Calculated properties

crystal	space group	system	theory	remark	result	experiment
Sn2AsI	R-3m	(11-20) surface, 4.2 Å film	RPBE	-	theoretical band gap 0.80 eV	-
Ni2B	I4/mcm	(101) surface, 8.0 Å film	vdW-DF2	doubtful: it includes the strain energy of another functional's geometry	surface energy 1.68 J/m²	-
Sn2Si4C3Ge3	Pmm2	-	DFT-PBEsol	-	density of states within about 0.4 eV of the Fermi level 0.063 states/eV per atom	-
Sc2Ga2SiO8	C2/m	-	DFT-PBEsol	doubtful	hole mass (harmonic mean over directions) 2.595 m_e	-
Sn2Si3Ge5	Cm	-	DFT (LDA)	-	density of states within about 0.4 eV of the Fermi level 0.068 states/eV per atom	-
Mo2TeSSe2	-	sheet	SevenNet-l3i5 (machine-learned potential)	-	energy of mixing from MoSSe and MoTeSe as such sheets 15.63 meV/atom	-
Ga2AsP	Cm	-	HSE06@PBE	-	theoretical band gap 1.76 eV	Ga2AsP (alloy, F-43m): band gap = 2.0 eV (300 K)
NaLaO2	-	(110) film, about 8 Å thick	DFT-PBE	-	lattice constant a 6.812 Å; lattice constant b 11.53 Å; mean distance to the nearest neighbour 2.298 Å; height between the outermost atoms 6.579 Å	-
phenacite-type Ge3N4	-	neutral H in an interstitial position, 28-atom cell, N-rich	r2SCAN+D3(BJ)	doubtful: it includes the strain energy of another functional's geometry	formation energy 1.94 eV	-
GaAl7N6P2	P1	neutral vacant N site (site 5 of 6), 32-atom cell, from the pure elements	DFT-PBE	-	formation energy 3.60 eV	-
fct FePt	-	(1 1 0) surface, 9.5 Å film	DFT (LDA)	-	density of states within about 0.2 eV of the Fermi level 0.915 states/eV per atom; largest spin moment on one atom 2.987 μB	-
SiGeO4	P6_3	-	DFT (r2SCAN)	-	highest zone-centre vibration of the computed cell 1205 cm⁻¹	-